Formula	Space group	Case	Theory	Remark	Result	experiment
MgHf2O5	Cmcm	-	PBE	-	CBM effective mass 0.49 m₀	-
tetragonal ordered Al0.5Ga0.5Sb	P-4m2, no. 115	-	PBE+D4	without LO-TO splitting	highest optical phonon frequency at Γ 328 cm⁻¹	-
monoclinic ordered Mg0.5Cd0.25Zn0.25O	Pm, no. 6	-1.6% isotropic strain within the (001) plane	PBE	-	volume per atom 13 Å3/atom	-
monoclinic ordered W0.5Mo0.5S2	Cm, no. 8	-3.6% (100) biaxial strain, out-of-plane dimension fixed	GFN1-xTB (tight binding)	doubtful	CBM effective mass 0.74 m₀	-
tetragonal Ba2ZrPbO6	P4/mmm, no. 123	constrained to the Ba2ZrTiO6 lattice	PBE	doubtful	harmonic mean of the directional hole effective masses 0.567 m₀	-
orthorhombic Sr3AlAs3	Cmce, no. 64	-	PBE	-	CBM effective mass 0.54 m₀	-
MnFeNi2	Pmmm	-	PET-OMat-S (machine-learned potential)	not the ground state; doubtful: it relaxed to a cell whose proportions differ from the given one's by over 8%	arithmetic mean of the Voigt and Reuss shear moduli 61.02 GPa; Hill Young's modulus EH 158.4 GPa	-
tetragonal ordered LiCl0.2Br0.8	I4/mmm, no. 139	-	SevenNet-l3i5 (machine-learned potential)	-	volume per atom 20 Å3/atom	-
MgZn4S5	R3m	-	PET-OMAD-S+D3(BJ) (machine-learned potential)	-	volume per atom 19 Å3/atom	-
orthorhombic ZnSiO3	Imm2, no. 44	relaxed from the Imm2 structure	r2SCAN	-	volume per atom 9 Å3/atom	ZnSiO3 (C2/c): volume = 11.05 Å³/atom (diffraction)
orthorhombic ordered In0.5Al0.5As0.5Sb0.5	Pmm2, no. 25	-	PBEsol	-	lowest optical phonon frequency at Γ (imaginary shown as negative) 53.65 cm⁻¹	-
InGaN2	P3m1	-1.5% uniaxial strain along [1-100]	GFN1-xTB (tight binding)	-	lowest optical phonon frequency at Γ (imaginary shown as negative) 78.60 cm⁻¹	-